Simulation summary

formula; space group; lab value; method; remark; result
orthorhombic iodine; -; band gap 1.25 eV; PBE0; -; theoretical energy gap 2.76 eV
1T-platinum disulfide; -; -; r2SCAN+rVV10; the highest polar mode's; TO phonon wavenumber at the Brillouin zone centre 328 cm^-1
KNb3O8; Cmcm; volume 14.91 Å³/atom (diffraction); rev-vdW-DF2; -; V/N 15.2 Å^3/atom
Pb₂VO₂(SeO₃)₂Cl; #4; Pb2VO2(SeO3)2Cl (monoclinic): band gap 2.41 eV; DFT-r2SCAN; -; theoretical energy gap 1.60 eV
orthorhombic lanthanum ferrite; #62; saturation moment per atom 0.0088 μB (orthorhombic perovskite, single crystal, in a saturating field, weak ferromagnetic moment of canted antiferromagnet); r2SCANh; in its own antiferromagnetic order; net spin moment 0.00 Bohr magnetons per atom
MnSiO3; P21/c; bulk modulus 102 GPa (clinopyroxene P21/c); BLYP; -; incompressibility 116 GPa
hexagonal pentatitanium trisilicide; -; -; PBE+D3; -; net spin moment 0.00 Bohr magnetons per atom
GdAg₂; #139; volume 21.84 Å³/atom (diffraction); vdW-DF-cx; -; V/N 21.2 Å^3/atom
B2 TiOs; Pm-3m; a = 3.07 Å (CsCl type); revPBE; -; unit cell dimension a 3.106 angstrom
PtS; P42/mmc; volume 18.36 Å³/atom (diffraction); BEEF-vdW; -; V/N 19.3 Å^3/atom
rock-salt AgCl; Fm-3m; volume 21.33 Å³/atom (diffraction); r2SCANh; -; V/N 21.4 Å^3/atom
tongbaite (chrome carbide); -; volume 8.98 Å³/atom (diffraction); RPBE; -; V/N 8.9 Å^3/atom
CrP₄ (chromium tetraphosphide); #15; -; DFT-r2SCAN; -; Cr spin moment 1.54 Bohr magnetons
orthorhombic LuFeO₃; #62; -; r2SCANh; -; formation energy -2.87 eV atom⁻¹
rocksalt magnesium sulfide; -; -; r2SCAN+D3; -; "polycrystalline shear modulus G 60.7 GPa; polycrystalline elastic modulus E 146 GPa; effective isotropic Poisson ratio 0.206; C11 162 GPa; C12 43.2 GPa; C13 43.2 GPa"
h-holmium manganite; -; a = 6.141, c = 11.412 Å (hexagonal); rVV10; -; "unit cell dimension a 6.138 angstrom; c lattice constant 11.566 angstrom"